Calculated properties

crystal & space group & system & functional & cell volume per atom [Å³/atom] & experiment \\
\hline
CaGd$_2$Te$_4$ & I$\bar{4}$2d & - & DFT-r2SCAN & 30.5 & - \\
Ba$_4$Nd$_4$O$_{15}$PtZn$_3$ & P6$_3$mc & - & r²SCAN+rVV10 & 14.8 & volume = 15.08 Å³/atom (diffraction) \\
Ba2GaGeP & P21/m & - & DFT-HSE06 & 32.7 & - \\
tellurium dioxide & P2$_1$2$_1$2$_1$ & - & r²SCAN+rVV10 & 15.1 & volume = 15.23 Å³/atom (diffraction) \\
Ca2HgCdS4 & I-42m & - & r²SCAN+rVV10 & 27.9 & - \\
Sc3Bi2Se & Fddd & - & DFT-r2SCAN & 24.8 & - \\
CuAl3P2Se2 & P-4m2 & - & DFT-r2SCAN & 21.0 & - \\
Cu$_2$S$_4$TaTl & Ama2 & - & DFT-r2SCAN & 23.5 & volume = 23.07 Å³/atom (diffraction) \\
BrCrHoO$_4$ & C2/m & - & r²SCAN+U & 16.3 & - \\
AlO$_5$Ti$_2$ & C2/m & spin-unpolarized & DFT-r2SCAN & 10.8 & - \\
Laves phase CsBi2 & Fd-3m & - & DFT-r2SCAN & 39.0 & - \\
Fe3CoAl4 & P4/mmm & - & DFT-r2SCAN & 12.2 & - \\
Cu3InO6 & Cmmm & - & DFT-r2SCAN & 10.4 & - \\
As$_2$O$_9$Zr$_2$ & C2/m & - & DFT-r2SCAN & 14.3 & - \\
Ge$_5$Te$_6$ & C2/c & - & HSEsol & 29.6 & - \\
AuK$_3$S$_2$ & R$\bar{3}$c & - & DFT-HSE06 & 32.1 & - \\
BBrO$_3$Pb$_2$ & P321 & - & DFT-HSE06 & 21.2 & - \\
Ca1 Mg1 Nd1 O6 Ta1 & Pc & - & DFT-HSE06 & 12.1 & - \\
GaN$_2$Ti$_3$ & P6$_3$/mmc & - & DFT-r2SCAN & 11.8 & - \\
copper(I) sulfide & P4$_3$2$_1$2 & - & DFT-HSE06 & 15.1 & volume = 15.02 Å³/atom (diffraction) \\
S12A7 & I$\bar{4}$ & - & PBE0 & 15.8 & - \\
Mg2Pd & Fd-3m & - & revTPSS & 18.0 & - \\
Pd$_2$RbTl$_9$ & P6/mmm & - & DFT-r2SCAN & 29.2 & - \\
CoO$_{10}$P$_2$V$_2$ & P2$_1$/c & - & r²SCAN+U & 11.4 & - \\